## MoWTe4 (space group C2/m)
rev-vdW-DF2 results
lattice parameter a: 28.82 Å
b lattice parameter: 3.536 Å
lattice constant c: 6.125 Å
ρ: 8.606 g/cc
nearest-neighbor distance averaged over all atoms: 2.733 Å
lattice angle β of the conventional cell: 102.3 deg

## InGa3Sb4 (space group R3m), at p = 8 GPa
DFT (PBE) results
remark: without LO-TO splitting
top zone-centre optical mode: 243 cm⁻¹

## BAl3C3 (space group P6_3/mmc)
DFT (PBEsol) results
volume per atom: 9.9 Å³ per atom

## CsCl-type RuSi (space group Pm-3m), +1.2% shear strain between [001] and [110]
DFT (r2SCAN) results
lowest zone-centre optic mode frequency (negative when imaginary): 218.3 cm⁻¹

## In5Bi3 (space group I4/mcm), +0.75% uniaxial strain along [110]
DFT (PBE) results
volume per atom: 29.6 Å³ per atom

## LaCuOS (space group P4/nmm)
PET-MAD-S 1.6 (machine-learned potential) results
volume per atom: 16.7 Å³ per atom
experiment: volume = 17.00 Å³/atom (diffraction)

## Al2AsSb (space group R3m)
DFT (LDA) results
directional harmonic mean hole mass ⟨1/mh*⟩⁻¹: 0.206 m_0
GH: 36.47 GPa
modulus of elasticity (Hill average): 91.79 GPa
stiffness matrix element C11: 117.4 GPa
stiffness matrix element C12: 38.33 GPa

## TaTiS3Te (space group P3m1), same cell size and shape as TaMoS3Te
PBE+D3(BJ) results
density of electronic states g(E) within roughly 0.2 eV on either side of the Fermi level: 0.709 states/eV per atom

## Sr2HfTiO6 (space group I4/m)
DFT (PBE) results
volume per atom: 13.1 Å³ per atom

## Cu2InSb (space group Pmma)
DFT (PBE) results
ρ: 7.761 g/cc
nearest-neighbor distance averaged over all atoms: 2.638 Å
lattice parameter a: 5.099 Å
b lattice parameter: 4.153 Å
lattice constant c: 7.350 Å
average distance from the Cu site to its 8 nearest neighbors: 2.691 Å

## BaBF4I (space group F-43m)
DFT (PBE) results
remark: doubtful
directional harmonic mean hole mass ⟨1/mh*⟩⁻¹: 4.320 m_0

## PbGe2Te3 (space group Immm)
DFT (PBEsol) results
volume per atom: 28.3 Å³ per atom

## Zr2Mo3Co (space group P6_3/mmc)
DFT (PBE) results
volume per atom: 17.2 Å³ per atom

## PtNiGe2 (space group Pmc21), -2.4% biaxial strain in the (001) plane
DFT (PBE) results
maximum first-shell bond length around germanium: 2.949 Å
εzz (z normal to the (001) plane): 2.943 %

## Ruddlesden-Popper Sr2TiO4 (space group I4/mmm), at p = 15 GPa
PET-OMAD-S (machine-learned potential) results
lowest zone-centre optic mode frequency (negative when imaginary): 140.7 cm⁻¹

## MoS2, free-standing 2D crystal
DFT (LDA) results
ionization potential (IP): 6.17 eV

## KLaSiS4 (space group P2_1/m)
DFT (r2SCAN) results
lattice parameter a: 6.612 Å
b lattice parameter: 6.616 Å
lattice constant c: 8.709 Å
ρ: 3.049 g/cc
nearest-neighbor distance averaged over all atoms: 2.391 Å
lattice angle β of the conventional cell: 107.1 deg
experiment: KLaSiS4 (monoclinic): density = 3.127 g/cm³ (single crystal, from X-ray cell)

## Si2GeSn (space group P-4m2), biaxial ε∥ = -1%, (001) plane
revPBE results
lowest zone-centre optic mode frequency (negative when imaginary): 77.26 cm⁻¹

## CeO (space group R3m)
PBE+D3(BJ) results
remark: not the ground state
magnetic moment: 0.09 Bohr magnetons per atom

## HgZn5Te6 (space group Cm)
SCAN results
electron effective mass m*: 0.07 m_0

## Ga4PSb3 (space group Pmm2), on the lattice of In4PSb3
DFT (PBEsol) results
θD^el: 240.1 K

## ScTaO4 (space group I-4m2)
vdW-DF2 results
remark: doubtful
electron effective mass m*: 0.51 m_0

## NiFe (space group C2/m)
EAM (force field) results
volume per atom: 11.4 Å³ per atom
experiment: NiFe (P4/mmm): volume = 11.49 Å³/atom (diffraction)

## Co2OS (space group P-6m2), at 10 GPa
DFT (PBE) results
mean carrier speed at the Fermi energy: 1.919 10⁵ m/s

## SnS (space group P-6m2)
DFT (PBEsol) results
density of electronic states g(E) within roughly 0.2 eV on either side of the Fermi level: 0.257 states/eV per atom
mean carrier speed at the Fermi energy: 7.152 10⁵ m/s
GH: 14.96 GPa
modulus of elasticity (Hill average): 40.92 GPa
stiffness matrix element C11: 51.30 GPa
stiffness matrix element C12: 37.80 GPa
experiment: SnS (Pnma): shear modulus = 14.5 GPa (ultrasonic pulse echo), Young's modulus = 39.6 GPa (ultrasonic pulse echo)

## CrMo2N3 (space group P-3m1)
MACE-MPA-0 (machine-learned potential) results
volume per atom: 9.5 Å³ per atom

## VW2S3Se3, free-standing 2D crystal
DFT (r2SCAN) results
remark: doubtful
ionization potential (IP): 5.70 eV

## 4H-SiC (space group P63mc), at 10 GPa
PBE+D3(BJ) results
volume per atom: 9.9 Å³ per atom
experiment: SiC (24-layer polytype, R3m) at ambient pressure: volume = 10.37 Å³/atom (diffraction)

## Ba2PbSnO6 (space group P4/mmm), biaxial ε∥ = -2.25%, (001) plane
DFT (PBEsol) results
remark: doubtful
strain energy: 14.88 meV atom⁻¹

## MgGeZn2O4 (space group P3m1)
DFT (r2SCAN) results
remark: doubtful
electron effective mass m*: 0.33 m_0

## ZrS3 (space group P2_1/m), biaxially strained by +2% in the (001) plane, cell otherwise fixed
DFT (LDA) results
strain energy: 8.035 meV atom⁻¹
mean in-plane stress σ∥ (positive = tensile): 3.138 GPa

## TiWO5 (space group Pmc2_1)
DFT (PBEsol) results
remark: doubtful
directional harmonic mean hole mass ⟨1/mh*⟩⁻¹: 3.784 m_0